| Compound | Space group | Theory | Remark | Result | measured |
|---|---|---|---|---|---|
| LiMnMo2O8 | P-1 | r²SCAN+U | - | maximum on-site magnetic moment 3.31 μB; magnetisation μ0M 0.00 T; energy of the lowest non-ferromagnetic order relative to the ferromagnetic state -6 meV per magnetic atom | - |
| VTaC2 | I4_1/amd | r2SCAN meta-GGA | - | maximum on-site magnetic moment 0.82 μB; magnetisation μ0M 0.00 T; abs((N_↑ − N_↓)/(N_↑ + N_↓)) at EF 0.0 %; energy of the lowest non-ferromagnetic order relative to the ferromagnetic state -54 meV per magnetic atom | - |
| silver chromium diselenide (AgCrSe2) | P6_3mc | BEEF-vdW | the magnetic order is undecided | maximum on-site magnetic moment 2.94 μB; magnetisation μ0M 0.39 T; energy of the lowest non-ferromagnetic order relative to the ferromagnetic state 0.0 meV per magnetic atom | AgCrSe2 (hexagonal delafossite-type, polar R3m): ordered moment 2.53 μB (for Cr, 1.5 K, neutron powder diffraction), saturation moment per atom 0.7 μB (single crystal, in a saturating field, pulsed-field magnetization) |
| CrMnO5 | C2/c | r²SCAN+U | - | maximum on-site magnetic moment 2.66 μB; magnetisation μ0M 0.40 T; abs((N_↑ − N_↓)/(N_↑ + N_↓)) at EF 100 %; energy of the lowest non-ferromagnetic order relative to the ferromagnetic state 16.4 meV per magnetic atom | - |
| Mn4RbAsS3 | I4mm | r²SCAN+rVV10 | - | maximum on-site magnetic moment 3.94 μB; magnetisation μ0M 0.00 T; energy of the lowest non-ferromagnetic order relative to the ferromagnetic state -385 meV per magnetic atom | - |
| Cr2BaTe2 | I4/mmm | r²SCAN+rVV10 | - | maximum on-site magnetic moment 3.85 μB; magnetisation μ0M 0.00 T; energy of the lowest non-ferromagnetic order relative to the ferromagnetic state -375 meV per magnetic atom | - |
| Cr2Sr3O8 | R-3m | DFT (PBE) | - | maximum on-site magnetic moment 0.72 μB; magnetisation μ0M 0.13 T; abs((N_↑ − N_↓)/(N_↑ + N_↓)) at EF 100 %; energy of the lowest non-ferromagnetic order relative to the ferromagnetic state 10 meV per magnetic atom | Cr2Sr3O8 (monoclinic, orbitally ordered, C2/c): saturation moment per atom 0.1515 μB (single crystal, in a saturating field, 1.5 K, pulsed high-field magnetisation) |
| MoMnNiO6 | P312 | r²SCAN+U | - | maximum on-site magnetic moment 2.53 μB; magnetisation μ0M 0.13 T; energy of the lowest non-ferromagnetic order relative to the ferromagnetic state -34.5 meV per magnetic atom | - |